Simulation summary

Task: estimate the DFT (r2SCAN) result for BeGa2Se4 (space group #31).
Answer: electronic dielectric permittivity εel (r2SCAN meta-GGA) 6.61

Task: estimate the DFT (r2SCAN) result for Laves phase Mg2Ir3Si.
Answer: shear modulus 69 GPa and Young's modulus 186 GPa

Q: What does r2SCAN with independent particles and HSE06's gap give for Ba2CaB2N4 (space group #166) (gap: HSE06, wavelength: 589, thickness: 500)?
A: The polarization-dependent absorption edge shift is 0.03 eV, the linear absorption coefficient at a wavelength of 589 nm is 0.00 per μm, the photovoltaic efficiency limit for an absorber thickness of 500 nm is 0.5 %, the independent-particle electronic dielectric constant is 4.19 and the Abbe number Vd is 20.1.

Task: estimate the DFT (r2SCAN) result for KBa3Ir6O19 (space group R3).
Answer: ΔEf -1.43 eV atom⁻¹

Q: What does the study of adsorption in HSE06 (starting from r2SCAN's structures) give for a (0001)-oriented YAu3Zn2 surface (space group #164)?
A: The DFT-HSE06 adsorption energy of atomic hydrogen is 0.15 eV, the energy of adsorption of CO from the Heyd–Scuseria–Ernzerhof (HSE06) functional is -0.42 eV and the HSE06-calculated ΔE_H* − ΔE_CO* is 0.58 eV.

Task: estimate the DFT (r2SCAN) result for a (010)-oriented SrBeGeO4 surface (space group #9).
Answer: ionization potential 5.18 eV

Q: What does hybrid DFT (HSE06) give for ordered Mg0.25Zn0.75O (space group #8)?
A: The calculated band gap Eg is 3.08 eV.
When Mg0.25Zn0.75O (alloy, P63mc) is measured, the band gap is 3.83 eV (film, optical absorption).

Q: What does r2SCAN+rVV10 give for Ac6AgS5 (space group #123)?
A: The density is 7.72 g/cm^3, the cohesive energy is 5.41 eV atom⁻¹ and the electronic density of states at the Fermi level N(EF) is 0.444 per eV per atom.

Task: estimate the DFT (r2SCAN) result for Al3Si33BC36 (space group #8).
Answer: density 3.19 g/cm^3, energy above the lowest-energy combination of other phases 63 meV/atom and cohesive energy 6.33 eV atom⁻¹

Q: What does DFT (r2SCAN) give for a (20-1)-oriented Cd23PtSe24 surface (space group #12) (remark: perhaps lowered by a distortion)?
A: The γ_surf is 0.40 J m-2.

Task: estimate the DFT (r2SCAN) result for a neutral O vacancy (V(O)) in defect pyrochlore CsTaTeO6 (space group #74).
Answer: net magnetic moment of the vacancy supercell relative to the pristine supercell 0.00 μB

Task: estimate the DFT (r2SCAN) result for a (110)-oriented Ca2PdO3 surface (space group #71).
Answer: γ_surf 1.05 J m-2

Task: estimate the DFT (r2SCAN) result for Y4Ir3TaO14 (space group R-3m).
Answer: atomic volume 12.1 A^3/atom

Task: estimate the DFT (r2SCAN) result for Zr6C5Sb2 (space group P-3m1).
Answer: atomic volume 16.9 A^3/atom

Task: estimate the DFT (r2SCAN) result for La2CrRuO6 (space group P21/c).
Answer: density 7.18 g/cm^3, energy above the lowest-energy combination of other phases 37 meV/atom and cohesive energy 6.24 eV atom⁻¹

Q: What does DFT (r2SCAN) give for Zr24Sn7RuO64 (space group #215)?
A: The magnetic moment per atom is 0.00 Bohr magnetons per atom.

Task: estimate the DFT (r2SCAN) result for a (131)-oriented Mg5CdS6 surface (space group #12).
Answer: γ_surf 0.47 J m-2

Q: What does DFT (r2SCAN) give for Hf2TaNbC4 (space group #166)?
A: The ΔEf is -0.91 eV atom⁻¹.

Q: What does r2SCAN+rVV10 give for GaSiTe (space group #166)?
A: The density is 4.68 g/cm^3, the energy above the lowest-energy combination of other phases is 26 meV/atom and the cohesive energy is 3.69 eV atom⁻¹.

Q: What does DFT (r2SCAN) give for Lu16Zr15O52(BO3)F (space group #6)?
A: The atomic volume is 15.6 A^3/atom.

Q: What does r2SCAN+rVV10 give for the (010) surface plane of silver mercury iodide (Ag2HgI4) (space group #10)?
A: The γ_surf is 0.21 J m-2.

Task: estimate the optB86b-vdW result for La4SeSI4 (space group #166).
Answer: magnetic moment per atom 0.00 Bohr magnetons per atom

Q: What does DFT (r2SCAN) give for interstitial H in Ti2WB5 (space group Cmcm)?
A: The interstitial hydrogen binding energy is -1.53 eV, the lattice volume expansion due to a single hydrogen interstitial is 1.8 Å3 and the change in the cell's net magnetic moment due to a single hydrogen interstitial is 0.00 μB.

Q: What does DFT (r2SCAN) give for CsLuAu2Sb2 (space group #164)?
A: The ΔEf is -0.75 eV atom⁻¹.